Benchmark for antifluorite Mg2Si

### Hole mobility at 300 K
| source | value | notes |
|---|---|---|
| PBEsol on HSE06 bands with spin–orbit coupling | 157.6 cm²/(V s) | calculated |
| experiment | 70 cm²/(V s) | antifluorite, 298 K |
| experiment | 65 cm²/(V s) | 300 K, Hall mobility |

### Lattice constant a
| source | value | notes |
|---|---|---|
| r²SCAN | 6.328 Å | calculated |
| GGA-PBE | 6.359 Å | calculated |
| MS2 | 6.312 Å | calculated |
| HSEsol | 6.31 Å | calculated |
| GGA-PBEsol | 6.324 Å | calculated |
| OFR2 | 6.301 Å | calculated |
| rVV10 | 6.359 Å | calculated |
| PBE0 | 6.331 Å | calculated |
| r2SCANh | 6.33 Å | calculated |
| AM05 | 6.329 Å | calculated |
| r2SCAN+D3 | 6.298 Å | calculated |
| LDA | 6.26 Å | calculated |
| HSE | 6.333 Å | calculated |
| BEEF-vdW | 6.367 Å | calculated |
| experiment | 6.351 Å | β, cubic, precipitate phase in Al-Mg-Si alloys |
| experiment | 6.338 Å | antifluorite, 298 K |

### Debye temperature
| source | value | notes |
|---|---|---|
| vdW-DF2 | 552 K | calculated |
| vdW-DF | 568.2 K | calculated |
| PET-MAD-S 1.6 (machine-learned potential) | 588.1 K | calculated |
| GGA-PBE | 567 K | calculated |
| optB86b-vdW | 570 K | calculated |
| SevenNet-l3i5 (machine-learned potential) | 425.6 K | calculated |
| PBE0 | 595 K | calculated |
| MS2 | 597 K | calculated |
| LDA | 582.1 K | calculated |
| HSE | 591 K | calculated |
| B3LYP | 586 K | calculated |
| r2SCAN+D3(BJ) | 609.8 K | calculated |
| vdW-DF3-opt2 | 568 K | calculated |
| r²SCAN | 598.6 K | calculated |
| experiment | 578 K | from elastic constants, from measured elastic constants |
| experiment | 398 K | - |
| experiment | 570 K | from elastic constants, resonant ultrasound |
| experiment | 450 K | - |